Simulation summary

We ran r2SCAN+U on CoMn<sub>2</sub>WO<sub>6</sub> in No. 146 and found that its net magnetic moment μ is 0.00 μB/atom.

We ran r2SCAN+rVV10 on Be<sub>2</sub>AlPN<sub>4</sub> in No. 31 and found that its net magnetic moment μ is 0.00 μB/atom.

When HfPt<sub>6</sub>In in No. 225 is calculated with the RPA on formation and cohesion (on r2SCAN's orbitals) (remark: from fcc In), the RPA formation energy is -0.79 eV per atom.

We ran r²SCAN on the (111) surface of Tl2W2O7 in P-1 (remark: perhaps lowered by a distortion) and found that its surface energy per unit area is 0.26 J/m².

When Ga<sub>2</sub>TiS<sub>5</sub> in No. 51 (no spin) is calculated with r2SCAN+rVV10, the theoretical energy gap is 0.18 eV.

When LiBe<sub>2</sub>AlO<sub>4</sub> in No. 166 is calculated with r2SCANh, the theoretical energy gap is 9.05 eV.

We ran r²SCAN on Cs<sub>3</sub>Au<sub>3</sub>Bi<sub>2</sub> in No. 11 and found that its formation energy is -0.48 eV per atom.

When the (11-20) surface of Mg6Sb3As in P3m1 is calculated with r2SCAN+rVV10, the surface energy per unit area is 0.74 J/m².

We ran r2SCAN+rVV10 on Zn<sub>3</sub>ZrS<sub>5</sub> in No. 31 (no spin) and found that its V/N is 20.3 Å3/atom.

Measurements on Al2O3 (C2/m) find a volume of 9.37 Å³/atom (diffraction). When θ-aluminum(III) oxide in No. 12 is calculated with r2SCAN+rVV10, the V/N is 9.3 Å3/atom.

When Cu<sub>3</sub>Zn<sub>2</sub>O<sub>5</sub> in No. 16 is calculated with r²SCAN, the max. atomic moment is 0.58 μB, the magnetization is 0.00 T and the lowest energy among non-FM spin configurations, referenced to FM is -52 meV per magnetic atom.

When the (2-1-11) surface plane of KLaAg<sub>6</sub>Sc<sub>3</sub>TaO<sub>12</sub> in No. 149 is calculated with r²SCAN, the surface energy per unit area is 0.85 J/m².

When HfTiMnNiSi<sub>2</sub> in No. 11 is calculated with r2SCAN+rVV10, the V/N is 14.2 Å3/atom.

When Cu<sub>3</sub>Ga<sub>2</sub>Sb<sub>3</sub> in No. 143 is calculated with r2SCAN+rVV10, the V/N is 21.9 Å3/atom.

We ran r2SCAN+U on NiMoO3 in P6322 and found that its mass per unit volume is 6.43 g/cm3, its energy above the lowest-energy combination of other phases is 129 meV/atom and its density of states at the Fermi level is 0.04 per eV per atom.

When Ti<sub>3</sub>Ru<sub>8</sub>B<sub>6</sub> in No. 55 (no spin) is calculated with r²SCAN, the theoretical energy gap is 0.00 eV.